We ran r2SCAN on TiSi2-type RuAl2 (+2% [100] uniaxial strain, lateral dimensions fixed) (remark: without LO-TO splitting) and found that its highest optical phonon frequency at Γ is 462 cm-1.
When rhombohedral ordered SnS1.75Se0.25 in R3m, rhombohedral is calculated with PBE (remark: doubtful), the hole effective mass (harmonic mean over directions) is 1.014 mₑ.
We ran PBE on monoclinic AuInSn3 intermetallic in Cc, monoclinic ((100)-plane biaxial strain: -0.5%) and found that its cell volume per atom is 26.1 Å³ per atom.
When YAgO2 in P63/mmc (+3.6% biaxial strain in the (0001) plane, other dimensions held) is calculated with PBEsol, the calculated VBM–CBM gap is 2.37 eV.
We ran PBE on CoP3 skutterudite ((111)-plane biaxial strain: +0.75%) and found that its E_strain is 1.429 meV atom⁻¹ and its average of the two in-plane principal stresses (tension taken as positive) is 2.276 GPa.
When rhombohedral BiFeO3 ((0001)-plane biaxial strain: +1.5%) is calculated with r2SCAN, the calculated VBM–CBM gap is 1.82 eV.
When SnGe2Si3N8 in Pm (-1.2% biaxial strain in the (010) plane) is calculated with PBE, the calculated VBM–CBM gap is 2.44 eV.
We ran PET-MAD-S 1.6 (machine-learned potential) on hexagonal lanthanum chloride (LaCl3) in P63/m, hexagonal (same cell size and shape as LaBr3) (remark: without LO-TO splitting) and found that its highest optical phonon frequency at Γ is 241 cm-1.
When trigonal Ge2SbAuTe5 in P3m1, trigonal ((0001)-plane biaxial strain: +1%) is calculated with PET-OMat-S (machine-learned potential), the cell volume per atom is 28.3 Å³ per atom.
When tetragonal lead strontium hafnium oxide (PbSrHf2O6) in P4mm, tetragonal is calculated with r2SCAN (remark: without LO-TO splitting), the highest optical phonon frequency at Γ is 769 cm-1.
When rhombohedral Pb2NCl in R-3m, rhombohedral (P = 3 GPa) is calculated with r2SCAN, the density of states N(E) averaged over approximately EF ± 0.2 eV is 0.098 states/eV per atom.
When tetragonal ordered Hf0.5Zr0.5O2 in P-4m2, tetragonal (uniaxial strain ε = -1.6% along [110]) is calculated with PBE (remark: doubtful), the hole effective mass (harmonic mean over directions) is 1.258 mₑ.
When monoclinic ordered HfVSi1.5Ge0.5 in Pm, monoclinic is calculated with r2SCAN, the ⟨dNN⟩ (Hf site, 7-fold coordination) is 2.701 Å.
We ran r2SCAN on Co4N in Pm-3m and found that its magnetic moment is 1.34 μB per atom.
We ran PBEsol on orthorhombic Pb2ZrGeO6 in Amm2, orthorhombic and found that its cell volume per atom is 13.5 Å³ per atom.
We ran PBE on WC-type NbN in P-6m2, hexagonal ((11-20)-plane biaxial strain: +1.5%) and found that its lattice constant a is 2.987 Å, its length of lattice vector c is 2.924 Å, its ρ is 7.949 g cm⁻³, its mean nearest-neighbour (NN) spacing is 2.247 Å, its shortest bond length from N to its first coordination sphere is 2.247 Å and its longest N bond length in the first coordination shell is 2.266 Å. As measured, unstrained NbN (P-6m2) has a = 2.94, c = 2.79 Å (diffraction). As measured, unstrained NbN (cubic, Fm-3m) has a density of 8.47 g/cm³ (298 K).
We ran PBE on Co2NiAl in C2/m and found that its density of states N(E) averaged over approximately EF ± 0.2 eV is 1.239 states/eV per atom, its average Fermi velocity is 2.210 10⁵ m/s, its spin polarization near the Fermi level is -62.76 % and its highest spin moment of any atom is 1.382 μ_B.
We ran PET-OMat-S (machine-learned potential) on Nb2Ti2CN3 in Cmmm and found that its cell volume per atom is 10.6 Å³ per atom.
When hexagonal niobium molybdenum sulfide (Nb3MoS8) in P-6m2, hexagonal is calculated with PBE+D3(BJ), the ρ is 4.754 g cm⁻³, the mean nearest-neighbour (NN) spacing is 2.449 Å, the lattice constant a is 3.263 Å, the length of lattice vector c is 23.91 Å and the ⟨dNN⟩ (Nb site, 6-fold coordination) is 2.457 Å.
We ran PBEsol on tetragonal Hf2Au intermetallic in I4/mmm, tetragonal (+1.5% biaxial strain in (001), no Poisson relaxation) and found that its lowest optical-branch frequency at the BZ center (negative for an imaginary mode) is 74.15 cm-1.
We ran PBE on rhombohedral Ti7CN6 in R-3m, rhombohedral (uniaxial strain ε = -1.2% along [0001]) and found that its average strain perpendicular to the loading direction is 0.303 %.
We ran PBEsol on tetragonal ordered Ge2.5Si0.5N4 in I-4, tetragonal ((001)-plane biaxial strain: -0.5%) (remark: doubtful) and found that its hole effective mass (harmonic mean over directions) is 1.417 mₑ.
We ran HSE06@PBE on hexagonal MoSSe in P-6m2, hexagonal and found that its calculated VBM–CBM gap is 1.18 eV. When MoSSe (Janus 1H monolayer, P3m1) is measured, the optical gap is 1.75 eV (monolayer, 77 K, photoluminescence).
We ran PBEsol on HfSnO4 in Cmmm (+2% uniaxial strain along [010]) and found that its calculated VBM–CBM gap is 2.23 eV.
We ran PBEsol on hexagonal zirconium carbide (ZrC) in P63mc, hexagonal ((0001)-plane biaxial strain: -3%) and found that its electron effective mass m* is 0.35 mₑ.
We ran PBE on rhombohedral Ti3HfCN3 in R3m, rhombohedral ((0001)-plane biaxial strain: -1%) and found that its out-of-plane strain normal to (0001) is 0.644 %.
We ran PBEsol on tetragonal WSiC2 in P-4m2, tetragonal (remark: without LO-TO splitting) and found that its highest optical phonon frequency at Γ is 720 cm-1.
When B1 ZrN is calculated with MACE-MPA-0 (machine-learned potential), the bulk elastic modulus is 250 GPa. Experimentally, it has a bulk modulus of 216 GPa (single crystal, from measured single-crystal elastic constants).
We ran LDA on trigonal ordered SnSSe0.5Te0.5 in P3m1, trigonal and found that its lowest optical-branch frequency at the BZ center (negative for an imaginary mode) is 26.48 cm-1.
We ran PBE on CoNi3Si8 in Pm-3m (+6.75% shear strain between [001] and [110]) (remark: doubtful) and found that its density of states N(E) averaged over approximately EF ± 0.4 eV is 0.214 states/eV per atom.
We ran mBJ on rhombohedral ordered In1.5Ga0.5O3 in R3, rhombohedral and found that its calculated smallest direct gap is 3.167 eV.
When orthorhombic hafnium tin selenide (HfSnSe4) in Cmmm, orthorhombic is calculated with PBE, the density of states N(E) averaged over approximately EF ± 0.2 eV is 0.210 states/eV per atom.